First-principles data

rhombohedral Y5Ti3N8 (yttrium titanium nitride) (space group R-3m), temperature: 300; self-consistent phonons (a learned potential corrected by r²SCAN, on DFT's structure as the potential relaxed it when warm); lowest static frequency in the superlattice at 300 K by SCPH in a potential corrected to r2SCAN: 58 cm⁻¹; static frequency of the softest mode that doubles the cell at 300 K by SCPH in a potential corrected to r2SCAN: 58 cm⁻¹; static frequency of the lowest optical mode at Γ at 300 K by SCPH in a potential corrected to r2SCAN: 90 cm⁻¹; anharmonicity σ, with zero-point motion, at 300 K by SCPH in a potential corrected to r2SCAN: 0.22; volume at 300 K by SCPH in a potential corrected to r2SCAN: 12.61 Å³ per atom; vibrational free energy at 300 K by SCPH in a potential corrected to r2SCAN: 33.6 meV per atom
hexagonal ordered Sc1.5Ga0.5N (space group P6_3/mmc), temperature: 300; self-consistent phonons (a learned potential corrected by r²SCAN, on DFT's structure as the potential relaxed it when warm); lowest static frequency in the superlattice at 300 K by SCPH in a potential corrected to r2SCAN: 38 cm⁻¹; static frequency of the softest mode that doubles the cell at 300 K by SCPH in a potential corrected to r2SCAN: 38 cm⁻¹; static frequency of the lowest optical mode at Γ at 300 K by SCPH in a potential corrected to r2SCAN: 67 cm⁻¹; anharmonicity σ, with zero-point motion, at 300 K by SCPH in a potential corrected to r2SCAN: 0.18; volume at 300 K by SCPH in a potential corrected to r2SCAN: 14.40 Å³ per atom; vibrational free energy at 300 K by SCPH in a potential corrected to r2SCAN: 27.8 meV per atom
monoclinic Sc5ZrN4 (scandium zirconium nitride) (space group C2/m), temperature: 300; self-consistent phonons (a learned potential corrected by r²SCAN, on DFT's structure as the potential relaxed it when warm); lowest static frequency in the superlattice at 300 K by SCPH in a potential corrected to r2SCAN: 71 cm⁻¹; static frequency of the softest mode that doubles the cell at 300 K by SCPH in a potential corrected to r2SCAN: 71 cm⁻¹; static frequency of the lowest optical mode at Γ at 300 K by SCPH in a potential corrected to r2SCAN: 178 cm⁻¹; anharmonicity σ, with zero-point motion, at 300 K by SCPH in a potential corrected to r2SCAN: 0.16; volume at 300 K by SCPH in a potential corrected to r2SCAN: 14.26 Å³ per atom; vibrational free energy at 300 K by SCPH in a potential corrected to r2SCAN: 38.3 meV per atom
tetragonal silver indium telluride (space group I-42d), temperature: 300; self-consistent phonons (a learned potential corrected by r²SCAN+rVV10, on DFT's structure as the potential relaxed it when warm); lowest static frequency in the superlattice at 300 K by SCPH in a potential corrected to r2SCAN: 19 cm⁻¹; static frequency of the softest mode that doubles the cell at 300 K by SCPH in a potential corrected to r2SCAN: 22 cm⁻¹; static frequency of the lowest optical mode at Γ at 300 K by SCPH in a potential corrected to r2SCAN: 24 cm⁻¹; static frequency of the lowest optical mode at Γ, if it's polar, at 300 K by SCPH in a potential corrected to r2SCAN: 24 cm⁻¹; anharmonicity σ, with zero-point motion, at 300 K by SCPH in a potential corrected to r2SCAN: 0.30; volume at 300 K by SCPH in a potential corrected to r2SCAN: 33.65 Å³ per atom; vs lab value: volume 33.02 Å³/atom (diffraction)
rhombohedral Sc2SbS (space group R-3m), temperature: 300; self-consistent phonons (a learned potential corrected by r²SCAN, on DFT's structure as the potential relaxed it when warm); lowest static frequency in the superlattice at 300 K by SCPH in a potential corrected to r2SCAN: 65 cm⁻¹; static frequency of the softest mode that doubles the cell at 300 K by SCPH in a potential corrected to r2SCAN: 76 cm⁻¹; static frequency of the lowest optical mode at Γ at 300 K by SCPH in a potential corrected to r2SCAN: 165 cm⁻¹; anharmonicity σ, with zero-point motion, at 300 K by SCPH in a potential corrected to r2SCAN: 0.22; volume at 300 K by SCPH in a potential corrected to r2SCAN: 21.57 Å³ per atom; vibrational free energy at 300 K by SCPH in a potential corrected to r2SCAN: -13.1 meV per atom